First-principles data

crystal; space group; theory; bulk modulus [GPa]; experimental value
K₂SO₄; Pnma, No. 62; LAK; 42; -
Sr(NO₃)₂; Pa3̄, No. 205; r2SCANh; 37; bulk modulus = 33.7 GPa (at 293 K)
rutile GeO₂; P4₂/mnm, No. 136; rev-vdW-DF2; 218; bulk modulus = 258 GPa (rutile, K' fixed at 7)
2H-MoSe₂; -; rVV10, Reuss's bound, as under hydrostatic pressure; 41; bulk modulus = 45.7 GPa (2H, high-pressure X-ray diffraction)
β-brass (CuZn); Pm3̄m, No. 221; r2SCANh; 132; bulk modulus = 116.2 GPa (298 K, adiabatic)
BaZnF₄; Cmc2₁, No. 36; GGA-PBEsol; 61; -
O'3-NaNiO2; C2/m; rev-vdW-DF2, Reuss's bound, as under hydrostatic pressure; 113; bulk modulus = 119.6 GPa (monoclinic Jahn-Teller distorted layered, 290 K, high-pressure neutron powder diffraction)
cubic perovskite KMnF3; Pm-3m; optB88-vdW; 68; bulk modulus = 64 GPa (cubic perovskite, 298 K, Murnaghan equation of state fit, X-ray diffraction under pressure)